{"compound": "titanium digermanide", "space_group": "I4/mmm", "method": "PBEsol", "ρ0λ within the basal plane [10⁻¹⁶ Ω m²]": 8.411, "c-axis resistivity–mean free path product [10⁻¹⁶ Ω m²]": 22.97}
{"compound": "diamond cubic silicon", "method": "GW (G0W0 from PBE)", "calculated bandgap [eV]": 1.09, "observed": "band gap 1.12 eV (adamantine, 300 K)"}
{"compound": "tungsten disulphide", "space_group": "P63/mmc", "system": "+0.75% axial strain in the [1-100] direction", "method": "GFN1-xTB (tight binding)", "volume per atom [Å³ per atom]": 17.2, "observed": "unstrained WS2 (P63/mmc): volume 17.68 Å³/atom (diffraction)"}
{"compound": "Ni3Au2Cd3", "space_group": "Pmmm", "system": "+3.38% shear strain between [100] and [001]", "method": "PBE", "DOS within ~0.2 eV of EF [states/eV per atom]": 0.424, "strain energy [meV atom⁻¹]": 3.646, "shearing stress [GPa]": 2.131}
{"compound": "fluorite-type CoSi2", "space_group": "Fm-3m", "method": "PW91", "remark": "without LO-TO splitting", "ω_max(Γ) [cm^-1]": 327}
{"compound": "iron(II) chloride", "space_group": "R-3m", "method": "LDA", "DOS within ~0.2 eV of EF [states/eV per atom]": 0.823, "mean magnitude of the group velocity on the Fermi surface [10⁵ m/s]": 1.397, "spin polarisation near the Fermi level [%]": -100, "highest spin magnetic moment among all atomic sites [μB]": 3.439, "observed": "ordered moment 4.4 μB (hexagonal, for Fe, neutron diffraction)"}
{"compound": "cadmium(II) bromide", "system": "two-dimensional crystal, in the unit cell of HgBr2", "method": "PBEsol", "ionisation energy [eV]": 7.17}
{"compound": "zirconium ditelluride", "space_group": "P-3m1", "system": "+2% (0001) biaxial strain", "method": "rev-vdW-DF2", "DOS within ~0.2 eV of EF [states/eV per atom]": 0.302, "mean magnitude of the group velocity on the Fermi surface [10⁵ m/s]": 4.673}
{"compound": "HfZrSi3Ge", "space_group": "Cm", "method": "optB88-vdW", "remark": "doubtful: it includes the strain energy of another functional's geometry", "formation energy from the elements [eV atom⁻¹]": -0.49}
{"compound": "Na14MnFeO9", "space_group": "P3", "method": "PBE+U", "formation energy from the elements [eV atom⁻¹]": -1.50}
{"compound": "In3GaSe4", "system": "sheet, +4% biaxial strain in its plane", "method": "HSE06@PBE", "ionisation energy [eV]": 6.18}
{"compound": "B2NP", "space_group": "P3m1", "method": "r2SCAN", "electron effective mass [m0]": 0.41}
{"compound": "LuGaAl2O6", "space_group": "R3", "method": "PBEsol", "volume per atom [Å³ per atom]": 9.9}
{"compound": "Mo2SeTe3", "space_group": "P-6m2", "system": "-1% (0001) biaxial strain", "method": "rev-vdW-DF2", "remark": "doubtful: the k-points may have missed a band edge, or a crossing of bands", "electron effective mass [m0]": 0.59}
{"compound": "cubic perovskite calcium manganate", "system": "at 2.5 GPa", "method": "PBEsol", "lattice parameter along the a axis [Å]": 3.693, "crystal density [g/cm3]": 4.715, "avg. NN distance rNN [Å]": 1.999}
{"compound": "SnGeSi2O8", "space_group": "Cmm2", "system": "+0.8% (100) biaxial strain", "method": "PBEsol+D3", "electron effective mass [m0]": 0.30}
{"compound": "Pt8GeSi7", "space_group": "Pm", "method": "rev-vdW-DF2", "DOS within ~0.4 eV of EF [states/eV per atom]": 0.256}
{"compound": "Si2GeN4", "space_group": "P1", "system": "+0.5% axial strain in the [010] direction", "method": "PBEsol", "maximum first-shell bond length around nitrogen [Å]": 1.861, "mean strain normal to the load axis [%]": -0.126}
{"compound": "coloradoite (mercuric telluride)", "method": "PBEsol", "Hill-averaged shear modulus GH [GPa]": 14.24, "isotropic Young's modulus in the Voigt–Reuss–Hill (VRH) scheme [GPa]": 38.37, "single-crystal elastic constant C11 [GPa]": 52.47, "single-crystal elastic constant C12 [GPa]": 36.51, "single-crystal elastic constant C44 [GPa]": 20.98, "ν (Hill average)": 0.347, "observed": "shear modulus 14.7 GPa, Young's modulus 39.4 GPa (290 K, Hill average from single-crystal stiffnesses), C11 54.8 GPa (zincblende, 290 K), C12 35.8 GPa (zincblende, 300 K), C44 20.4 GPa (single crystal, 290 K), Poisson's ratio 0.344 (isotropic average of measured elastic constants)"}
{"compound": "Fe2SnSi", "space_group": "P-6m2", "method": "MACE-MPA-0 (machine-learned potential)", "formation energy from the elements [eV atom⁻¹]": -0.13}
{"compound": "alpha-lithium metaborate", "system": "(001) plane strained biaxially by -1.5%, remaining dimensions unchanged", "method": "HSE06@PBE", "calculated bandgap [eV]": 7.61, "observed": "unstrained LiBO2 (P21/c): optical gap 7.56 eV (vacuum-UV transmission cutoff)"}
{"compound": "InBAl2P4", "space_group": "Pm", "method": "LDA", "remark": "without LO-TO splitting", "ω_max(Γ) [cm^-1]": 645}
{"compound": "TaSSe", "space_group": "P3m1", "system": "on the lattice of HfSSe", "method": "optB88-vdW", "frequency of the lowest Γ-point optical mode (negative values denote imaginary frequencies) [cm^-1]": 92.79}
{"compound": "VNb2TaO8", "space_group": "Cmmm", "method": "PBEsol", "remark": "doubtful: it includes the strain energy of another functional's geometry", "formation energy from the elements [eV atom⁻¹]": -2.65}
{"compound": "Cu2NiO4", "space_group": "Imma", "system": "-1.5% biaxial strain in the (001) plane, other dimensions held", "method": "PBE", "DOS within ~0.4 eV of EF [states/eV per atom]": 0.665, "strain energy [meV atom⁻¹]": 5.423, "mean in-plane stress σ∥ (positive = tensile) [GPa]": -5.470}
{"compound": "Mg2GeSiN4", "space_group": "Pc", "system": "+2.4% axial strain in the [100] direction", "method": "PBE", "direction-averaged hole mass mh (harmonic mean) [m0]": 1.742}
{"compound": "AlB2P2Sb", "space_group": "P3m1", "system": "at 2.5 GPa", "method": "HSE06@PBE", "calculated bandgap [eV]": 1.02}
{"compound": "Ga6Al2NP7", "space_group": "Pm", "method": "RPBE", "remark": "doubtful: it includes the strain energy of another functional's geometry", "formation energy from the elements [eV atom⁻¹]": -0.38}
{"compound": "HgZnTe2", "space_group": "P3m1", "method": "PBE0", "calculated direct gap Eg,dir [eV]": 1.490}
{"compound": "calcium hexaboride", "space_group": "Pm-3m", "method": "r2SCAN", "volume per atom [Å³ per atom]": 10.1, "observed": "volume 10.21 Å³/atom (diffraction)"}
{"compound": "InAlP2", "space_group": "P-4m2", "system": "-0.5% axial strain in the [001] direction", "method": "GW (G0W0 from PBE)", "calculated bandgap [eV]": 2.27, "observed": "Al0.5In0.5P (alloy, F-43m): smallest direct gap 2.69 eV (film, 5 K)"}
{"compound": "Ba4ZrTiSn2O12", "space_group": "I4/mmm", "system": "+2% (100) biaxial strain", "method": "PBEsol", "calculated direct gap Eg,dir [eV]": 1.759}